DFT results

* Au2Ag7InSn2 in Amm2: PET-MAD-S 1.6 (machine-learned potential) E_form 0.1 eV atom⁻¹
* beta-Si3N4: LAK (remark: doubtful: it includes the strain energy of another functional's geometry) E_form -1.3 eV atom⁻¹; vs observed: formation enthalpy -828 kJ/mol (powder, 298.15 K, fluorine combustion calorimetry)
* In5GaSe5S in Cm: PBE+D3(BJ) E_form -0.5 eV atom⁻¹
* Ga3Te2S, 2D sheet: revPBE (remark: doubtful: it includes the strain energy of another functional's geometry) E_form -0.4 eV atom⁻¹
* CoNiAl2 in P4/mmm: PBE (remark: doubtful: it includes the strain energy of another functional's geometry) E_form -0.6 eV atom⁻¹
* Hf5C2N3 in C2/m: PBEsol E_form -1.6 eV atom⁻¹
* In4GaSb3As2 in Cm: SevenNet-0 (machine-learned potential) E_form -0.2 eV atom⁻¹
* Cs2FI in R-3m: SevenNet-0 (machine-learned potential) E_form -2.1 eV atom⁻¹
* Si3As4 in P31c: MACE-MPA-0 (machine-learned potential) E_form 0.1 eV atom⁻¹
* Si6GeC3Sn2 in Cm: RPBE (remark: doubtful: it includes the strain energy of another functional's geometry) E_form 0.4 eV atom⁻¹
* Ge3SiO8 in P2/m: r²SCAN E_form -2.1 eV atom⁻¹
* AgTaS3 in Cmcm: WC (remark: doubtful: it includes the strain energy of another functional's geometry) E_form -0.8 eV atom⁻¹
* chalcopyrite ZnGeAs2: r²SCAN E_form -0.2 eV atom⁻¹; vs observed: formation enthalpy -73.2 kJ/mol
* Cs2PbSnCl6 in P4/mmm: PBE E_form -1.5 eV atom⁻¹
* MgCo2S4 in Fd-3m: SCAN E_form -0.9 eV atom⁻¹
* SiGe2N4 in P21/m: PBEsol (remark: doubtful) E_form -0.5 eV atom⁻¹